Calculated properties

[DFT (LDA)] HfWNi4, (100) film, about 8 Å thick ({001} on the underlying tetragonal axes), with Co for the outermost Ni: DOS near E_F (about ±0.2 eV) = 1.045 states/eV per atom, maximum spin magnetic moment on a single atom = 0.004 μB
[revPBE] ordered Sc0.8In0.2N (I4/mmm, no. 139), (1 1 0) facet, film 4.6 angstroms in thickness: IP = 3.4 eV
[PET-OMat-S (machine-learned potential)] Fe4MnCo2Pt (P4/mmm, no. 123): elastic tensor component C44 = 113.5 GPa, highest Γ-point phonon frequency of the simulation cell = 294.2 1/cm, excess enthalpy over a mechanical mixture of P4/mmm Fe4Co3Pt and P4/mmm Fe4Mn3Pt = 10.19 meV atom⁻¹
[DFT-PBE] Al7P3As4 (C2, no. 5), Zn_Al defect (site 2 of 4), 1 of 14 replaced: unit cell dimension a = 12.60 Å, b = 5.638 Å, c-axis lattice parameter = 8.897 Å, average bond length at the dopant site (4 nearest neighbors) = 2.437 Å, relative change in volume per atom = -0.064 %
[PET-OMAD-S (machine-learned potential)] KLiZnS2 (I-4m2), (100) surface, 5.9 Å film: surface energy σ = 0.7 J/m^2
[MACE-MPA-0 (machine-learned potential)] α-quartz GeO2 (P3121): modulus of rigidity (Hill average) = 26.09 GPa, modulus of elasticity (Hill average) = 64.64 GPa, elastic tensor component C11 = 62.83 GPa, elastic tensor component C12 = 23.03 GPa, elastic tensor component C13 = 26.75 GPa, elastic tensor component C33 = 102.6 GPa [experiment: C11 = 68.1 GPa (single crystal, Brillouin scattering), C12 = 25.1 GPa (single crystal, Brillouin scattering), C13 = 32 GPa (single crystal, Brillouin scattering), C33 = 118.8 GPa (single crystal, Brillouin scattering); GeO2 (amorphous, vitreous): Young's modulus = 43.3 GPa (298 K); GeO2 (rutile structure, P42/mnm): shear modulus = 150.8 GPa (298 K, isotropic average)]
[hybrid DFT (HSE06)] Cs2PtBr6, (110) slab, ≈8 Å thick, Br → F substitution at the outermost Br sites: computed min. direct gap = 2.905 eV
[PBE+D3(BJ)] ordered InTe0.5Se0.5 (R3m, no. 160), 2D slab, 3-layer slab: cleaving energy = 0.3 J/m^2
[HSE06@PBE] K3AuGe4 (Pmmn, no. 59): computed energy band gap = 1.2 eV
[DFT-PBE] CoAu (P4/mmm) (remark: doubtful: it includes the strain energy of another functional's geometry): mixing energy relative to Au and Co in the Fm-3m structure = 277.4 meV atom⁻¹
[PBE0] Ba2CdAs2 (Cmc21): computed energy band gap = 1.7 eV
[vdW-DF-cx] SrBi3 (Pm-3m, no. 221), (1 1 1) facet, film 5.8 angstroms in thickness: electron work function = 3.5 eV
[LAK] MgAgAs-type TiPtGe, neutral Ge_Pt defect, calculated in a cell of 24 atoms: total spin magnetic moment of the cell = 4 μB, maximum spin magnetic moment on a single atom = 0.730 μB
[DFT-PBEsol] Si2CGe (P63mc, no. 186): mean atomic volume = 15 Å³ per atom
[hybrid DFT (HSE06)] Pb2SnTiO6 (R3m, no. 160), neutral Ti_Pb defect (site 2 of 2), calculated in a cell of 30 atoms: computed largest eigenvalue gap in the neighborhood of the Fermi level = 2.000 eV, computed highest occupied to lowest unoccupied eigenvalue gap = 1.329 eV
[DFT-PBEsol] Sn5Ge4Si (Cm), Ga substituting for Sn (site 3 of 5), 1 in 15: DOS near E_F (about ±0.4 eV) = 0.110 states/eV per atom
[PBE+D3] beta-NaFeO2-type ZnGeN2, (1 0 0) facet, film 11.0 angstroms in thickness: EA = 4.1 eV
[HSE06@PBE] chalcopyrite AgGaS2 (I-42d, no. 122), (1 1 0) facet, film 4.1 angstroms in thickness: computed min. direct gap = 3.718 eV [experiment: bulk AgGaS2 (I-42d): band gap = 2.7 eV]
[DFT-PBEsol] β-Sn (I41/amd, no. 141), (1 1 0) facet, film 8.2 angstroms in thickness: electron work function = 4.4 eV [experiment: Sn (β, I41/amd): work function = 4.5 eV (outgassed surface, photoelectric threshold)]
[DFT-PBEsol] Ba2IrO4, (001) slab, thickness ≈ 13 Å, indices referred to the ordered cell, Pb substituted for the outermost Ba: DOS near E_F (about ±0.2 eV) = 0.540 states/eV per atom
[DFT-PBEsol] beta-Ge3N4 (P63/m, no. 176), (0001) facet, film 6.2 angstroms in thickness: IP = 6.3 eV
[WC] Co (Fm-3m), (001) surface, 8.7 Å film (remark: doubtful: it includes the strain energy of another functional's geometry): surface energy σ = 2.9 J/m^2 [experiment: Co (Fm-3m): mean surface energy = 1.95 J/m² (solid at melting point)]
[DFT-PBE] PdNiAlBi (Pmn21), (100) surface, 6.3 Å film: mean nearest-neighbour distance = 2.515 Å, distance between the top and bottom atomic planes of the slab = 4.885 Å, min. internuclear distance = 2.408 Å
[PBE+D3(BJ)] BiSbTe3 (P1, no. 1), neutral V_Te defect (site 9 of 9), 30-atom supercell, referenced to the pure elements: formation energy = 1.5 eV